Simulation summary

At the r²SCAN+U level, Cu2TiO4 [Imma] shows an E_f of -1.77 eV per atom.

At the r²SCAN+rVV10 level, the (01-15) face of nitrogen trifluoride (NF3) [#160] shows a specific surface energy of 0.08 J/m².

According to DFT-HSE06, STe5 [#5] has an E_f of 0.03 eV per atom.

At the DFT-r2SCAN level, O9Ta2V4 [#165] shows a cell volume per atom of 10.9 Å³ per atom.

According to DFT-r2SCAN, Cu2MgO4 [#29] has a bulk modulus K of 123 GPa.

According to DFT-r2SCAN, Tc5Si3 [P4/mmm] has a shear modulus of elasticity of 95 GPa and a Young's modulus of 255 GPa.

At the DFT-r2SCAN level, AlBN2 [I-42d] shows a density ρ of 3.43 g cm⁻³, a formation energy with respect to competing phases of 275 meV per atom and a cohesive energy of the solid of 6.07 eV per atom.

At the DFT-r2SCAN level, O2PbPt [#63] shows a density ρ of 9.60 g cm⁻³, a formation energy with respect to competing phases of 188 meV per atom and a cohesive energy of the solid of 4.25 eV per atom.

At the DFT-r2SCAN level, FeMn3 [#47] shows a largest local moment of 3.63 μ_B, a spontaneous magnetization of 1.22 T and an abs(P(EF)) of 34 %.

At the DFT-r2SCAN level, CaGeN2 [#29] shows a net magnetization of 0.00 μB/atom.

At the r²SCAN+rVV10 level, S4Sc3 [#65] shows a cell volume per atom of 19.7 Å³ per atom.

According to DFT-r2SCAN, B4Os3RhSr [#7] has a cell volume per atom of 12.9 Å³ per atom.

At the DFT-r2SCAN level, FePaSb [#216] shows an E_f of -0.32 eV per atom.

At the DFT-r2SCAN level, BiO3Y [#161] shows a bulk modulus K of 48 GPa.

At the DFT-r2SCAN level, Y2BiO [P4/nmm] shows a ρ(300 K) for 8 nm × 8 nm wire from r2SCAN of 44.6 μΩ·cm.

According to Boltzmann equation in r²SCAN, Mg2O8W3 [#186] (temperature: 300) has an average κL (r2SCAN, 300 K) of 19.7 W/m-K, a κ_lat along the lowest-conductivity axis (T = 300 K, BTE, r²SCAN) of 11.32 W/m-K, a ratio of maximum to minimum directional lattice thermal conductivity at room temperature from the Boltzmann transport equation with the r2SCAN functional of 2.11, a mean ratio of phonon line width to phonon frequency at room temperature (DFT-BTE, r2SCAN) of 0.70 % and a fractional contribution of intermode tunnelling to κph at room temperature from the phonon Boltzmann equation in r2SCAN of 1.00 %.

According to r²SCAN+rVV10, CsAu2 [Immm] has an E_f of -0.24 eV per atom.

Experimentally, CO2 (Pa-3) has a density of 1.53 g/cm³ (solid, solid). At the HSE06+D3 level, dry ice (carbon dioxide) shows a calculated smallest valence-to-conduction band separation at the same k-point of 8.63 eV, a density ρ of 1.61 g cm⁻³ and a formation energy with respect to competing phases of -207 meV per atom.

According to DFT-r2SCAN, MgN2Ta [#194] has a cell volume per atom of 10.3 Å³ per atom.

In experiments on MgB7 (Imma), the volume is 7.95 Å³/atom (293 K, diffraction). According to DFT-HSE06, MgB7 [Imma] has a cell volume per atom of 7.8 Å³ per atom.

At the r²SCAN+rVV10 level, delafossite CuO2Y [#166] shows a density ρ of 5.04 g cm⁻³, a formation energy with respect to competing phases of 39 meV per atom and a cohesive energy of the solid of 6.16 eV per atom.

At the DFT-PBEsol level, Cu4HfSc [#123] shows a square-wire resistivity ρ (w = 8 nm, T = 300 K) of 32.2 μΩ·cm.

At the DFT-r2SCAN level, BaO3Pd2 [#65] shows an E_f of -1.28 eV per atom.

At the HSE06, with a core hole and no reference level, Al6Ca6Ga6Hf6La6O48SbSc [#1] shows a site-averaged oxygen 1s XPS binding energy by the HSE06 core-hole method of 528.28 eV.

At the r²SCAN+rVV10 level, MoSe8W3 [#187] shows a κL along a at room temperature (BTE, r2SCAN) of 53.89 W/m-K, a lattice thermal cond. κ_latt ∥ b (T = 300 K, r2SCAN, Boltzmann eq.) of 53.89 W/m-K, a phonon thermal conductivity along the c axis at room temperature from r2SCAN Boltzmann transport calculations of 1.40 W/m-K, a phonon mean free path at 50% cumulative lattice thermal conductivity at room temperature (BTE, r2SCAN) of 140.3 nm, an isotopically pure average lattice thermal conductivity at room temperature (r2SCAN, BTE) of 39.51 W/m-K and a four-phonon scattering fraction for heat-carrying modes at room temperature from the Boltzmann transport equation with r2SCAN of 2.0 %.

According to Boltzmann equation in r²SCAN, GeMnO4 [#65] (temperature: 300) has a mean ratio of phonon line width to phonon frequency at room temperature (DFT-BTE, r2SCAN) of 0.78 % and a fractional contribution of intermode tunnelling to κph at room temperature from the phonon Boltzmann equation in r2SCAN of 0.59 %.

According to DFT-r2SCAN, CaGa8Sr2 [#71] has a net magnetization of 0.00 μB/atom.

At the DFT-r2SCAN level, BiScCl6 [P-31c] shows a calculated smallest valence-to-conduction band separation at the same k-point of 4.09 eV.

At the DFT-r2SCAN level, Fe2H12Li2LuY [#115] shows a net magnetization of 0.00 μB/atom.

According to DFT-r2SCAN, N4Sc6Zn [#139] has a density ρ of 4.32 g cm⁻³, a formation energy with respect to competing phases of 49 meV per atom, a cohesive energy of the solid of 5.72 eV per atom and a DOS at EF of 0.34 per eV per atom.

At the r²SCAN+DMFT at 600 K with J = 1.5 eV, no U on the anions and a fixed double counting, paramagnetic, from the conductivity under 0.5 eV level, CoFeN2 [#115] (j: 1.5, double counting: fixed, bands: r2scan, kelvin: 600, wavelength: 5000) shows a DMFT plasma energy from the partial conductivity sum rule with a cutoff of 0.5 eV of 5.11 eV.

At the DD-RSH-CAM with spin-orbit coupling level, AsC5NaO [#160] shows a calculated band gap Eg of 1.59 eV.